## hafnium aluminum carbide (Hf3Al3C5) (P63/mmc), +2% biaxial strain in the (0001) plane
rSCAN results
DOS within ~0.4 eV of E_F: 0.080 states/eV per atom

## Ru2Co2PtSi10 (R3m)
MACE-MPA-0 (machine-learned potential) results
remark: without LO-TO splitting
highest optical phonon frequency at Γ: 366 cm⁻¹

## Ca4Cl5F3 (P-43m)
DFT (PBEsol) results
volume: 20.5 Å³ per atom

## zirconium titanium silicide (ZrTiSi2) (Pmc21)
PBE+rVV10L results
remark: doubtful: it includes the strain energy of another functional's geometry
formation energy from the elements: -0.84 eV per atom

## intermetallic Ag4GaAl7 (R3m)
MACE-MPA-0 (machine-learned potential) results
lowest zone-centre optic mode frequency (negative when imaginary): 28.26 cm⁻¹

## iridium nickel silicide (IrNi3Si4) (Pm)
SevenNet-0 (machine-learned potential) results
modulus of rigidity (Hill average): 42.50 GPa
VRH-averaged elastic modulus E: 118.0 GPa
Hill-averaged Poisson ratio: 0.388
longitudinal sound speed in the polycrystalline material: 5.448 km s⁻¹
polycrystalline transverse sound velocity: 2.332 km s⁻¹
Debye temperature Θ_D from the average sound velocity: 335.7 K

## B-Nb2O5 (C2/c)
BLYP results
volume: 12.9 Å³ per atom
lab value: volume = 11.91 Å³/atom (diffraction)

## SnSTe (R3m)
SCAN results
remark: doubtful: it includes the strain energy of another functional's geometry
formation energy from the elements: 0.02 eV per atom

## Fe2SSe (C222)
DFT (PBE) results
formation energy from the elements: -0.20 eV per atom

## lithium gadolinium platinum oxide (LiGdPt6O8) (Pm-3)
PBE+U results
maximum local spin moment: 6.840 μ_B

## TaMoS2Se2 (P3m1)
SCAN results
DOS within ~0.2 eV of E_F: 0.413 states/eV per atom

## zinc chloride (ZnCl2) (P-3m1)
HSEsol results
calculated minimum direct energy gap: 5.691 eV